Calculated properties

With DFT-r2SCAN, we obtain for AlNiO2 (C2/m) a density of 5.00 g/cm³, an energy above competing phases of 131 meV/atom and a cohesive energy of 5.72 eV/atom. Calculations on CrTe4V (P-6m2) with r2SCAN+rVV10 yield a largest atomic moment of 2.85 μB, a magnetisation of 0.07 T, a size of the spin polarisation at Fermi level of 20 % and a lead of parallel spins over the best other order of -36 meV per magnetic atom. With DFT-r2SCAN, we obtain for AlRuO3 (R32) an energy of formation of -2.09 eV per atom. Calculations on O18S6 (R-3) (species: O2, start: crystal) with r2SCAN+D4 (remark: the crystal is unstable) yield an energy to give off O2 of 2.71 eV per molecule. With r2SCAN+rVV10, we obtain for Pd3Te2 (R32) an energy of formation of -0.39 eV per atom. With DFT-r2SCAN, we obtain for B3Ba2CaClO9Sr2 (C2221) a density of 4.27 g/cm³, an energy above competing phases of 28 meV/atom and a cohesive energy of 6.13 eV/atom. With r2SCAN+U, we obtain for FeGa2MnO12Rh4 (Pmm2) a volume of 10.6 Å³ per atom. With r2SCAN+U fit to orders, we obtain for Mn6NaO12P (I41/acd) (transition: Curie) a mean-field Curie temperature by the fit to orders of 310 K, a Curie-Weiss temperature by the fit to orders of 310 K, a magnon bandwidth by the fit to orders of 67 meV and a spin-wave stiffness by the fit to orders of 65 meV Å². With DFT-r2SCAN, we obtain for AgPt3Ti2 (Pmm2) a density of 13.74 g/cm³, an energy above competing phases of 32 meV/atom, a cohesive energy of 5.70 eV/atom and a states at Fermi level of 0.51 per eV per atom. Calculations on OsRuTi2 (Fm-3m) with DFT-r2SCAN yield a shear modulus of 132 GPa and a Young's modulus of 337 GPa. Calculations on MoN4TiZn2 (P63mc) with DFT-r2SCAN yield a net moment of 0.00 μB per atom. With DFT-r2SCAN, we obtain for HfLaO5Sc (Pnnm) a volume of 12.6 Å³ per atom. With r2SCAN+rVV10, we obtain for the (20-1) surface plane of Br2Cl4OTc2 (C2/m) a surface energy of 0.16 J/m². With HSE06+D3, we obtain for MnO5RhSe (P21/c) an energy of formation of -1.17 eV per atom. Calculations on Cu2SiO4 (P42/nnm) with r2SCAN+U yield a calculated least direct gap of 2.10 eV. With DFT-r2SCAN, we obtain for Co10Ge3Si3 (P-62m) an energy of formation of -0.12 eV per atom. With DFT-r2SCAN, we obtain for KNaNpO3 (Pmma) a net moment of 0.00 μB per atom. Calculations on Ba2CaRuSb3 (P21/m) with DFT-r2SCAN yield a net moment of 0.00 μB per atom. With r2SCAN+U, we obtain for CaF7NiY (P21) an energy of formation of -3.73 eV per atom. Calculations on the (10-17) surface plane of AlMn3Th2 (R-3m) with DFT-r2SCAN yield a work function of 3.36 eV. With DFT-r2SCAN, we obtain for AlO5Sr2Y (P21/c) a volume of 14.6 Å³ per atom. Calculations on BaIrNiO6Rb (R-3m) with DFT-r2SCAN yield a calculated least direct gap of 1.11 eV. Experiment gives CuF2 (P21/c) a volume of 11.57 Å³/atom (diffraction). Calculations on CuF2 (copper difluoride) (P4122) with r2SCAN+rVV10 yield a volume of 11.9 Å³ per atom. Calculations on Ga4Mo (Cmmm) with DFT-r2SCAN yield a volume of 17.8 Å³ per atom.